DFT results

Calculations on Ba3LaRh2O9 (space group P-3m1) with r2SCAN yield a magnetic moment of 0.20 μB/atom.
With r2SCAN+U, we obtain for YTiP$_2$O$_8$ (space group C2, #5) a magnetic moment of 0.08 μB/atom.
Calculations on Rh$_2$CrTi$_3$ (space group Cmmm, #65) with r2SCAN yield a magnetic moment of 0.00 μB/atom.
Calculations on IrBaO$_3$ (space group P6$_3$mc, #186) with r2SCAN yield a magnetic moment of 0.00 μB/atom. Experiment gives IrBaO3 (C2/m) a net moment of 0.006 μB/atom (a weak ferromagnet's, saturated only at 20 T, at 5 K).
With r2SCAN, we obtain for ZrNpSrO$_6$ (space group P-31c, #163) a magnetic moment of 0.11 μB/atom.
Calculations on VTiCrO$_6$ (space group P4$_2$nm, #102) with r2SCAN+U yield a magnetic moment of 0.33 μB/atom.
Calculations on C$_8$H$_{20}$N$_{14}$Ni (space group P-1, #2) with r2SCAN+rVV10 yield a magnetic moment of 0.05 μB/atom.
Calculations on InFeTi$_2$ (space group P4/mmm, #123) with r2SCAN yield a magnetic moment of 0.00 μB/atom.
Calculations on ZnAu$_6$Ti$_5$ (space group Immm, #71) with r2SCAN yield a magnetic moment of 0.46 μB/atom.
Calculations on OsKOF$_4$ (space group C2/m, #12) with r2SCAN yield a magnetic moment of 0.00 μB/atom.
Calculations on CoBa$_3$O$_5$ (space group I4/mcm, #140) with r2SCAN+U yield a magnetic moment of 0.00 μB/atom.
With r2SCAN, we obtain for ZnRh$_3$Cr$_2$ (space group Pmmm, #47) a magnetic moment of 0.00 μB/atom.